{"formula": "B-Nb2O5", "sg": "C2/c", "case": "-1.6% uniaxial strain along [010]", "xc": "PBEsol", "first-shell O bond distance (max.) [angstrom]": 2.197, "mean lateral strain ε_lat [%]": 0.447}
{"formula": "zinc-blende ZnO", "case": "-1% biaxial strain in the (111) plane", "xc": "Tersoff (force field)", "remark": "without LO-TO splitting", "highest phonon wavenumber at q = 0 (without LO–TO splitting) [cm^-1]": 673, "experiment": "unstrained ZnO (P63mc): highest zone-centre phonon 551.7 cm⁻¹ (single crystal, 10 K, inelastic neutron scattering)"}
{"formula": "ordered Zr₀.₅Ti₀.₅O₂", "sg": "I4̄m2", "xc": "PBE", "hole conductivity effective mass (directional harmonic mean) [mₑ]": 2.857}
{"formula": "NiHf₆Sb₂", "sg": "P6̄2m", "case": "+1% biaxial strain in the (0001) plane", "xc": "PBEsol", "lattice parameter along the a axis [angstrom]": 7.699, "lattice parameter c [angstrom]": 3.541, "ρ [g/cc]": 12.55, "mean distance to the closest neighbouring atom [angstrom]": 2.778, "shortest Ni–neighbor distance in the first coordination shell [angstrom]": 2.563, "first-shell Ni bond distance (max.) [angstrom]": 2.563, "experiment": "unstrained NiHf6Sb2 (P-62m): a = 7.656, c = 3.621 Å (single crystal, single-crystal X-ray diffraction)"}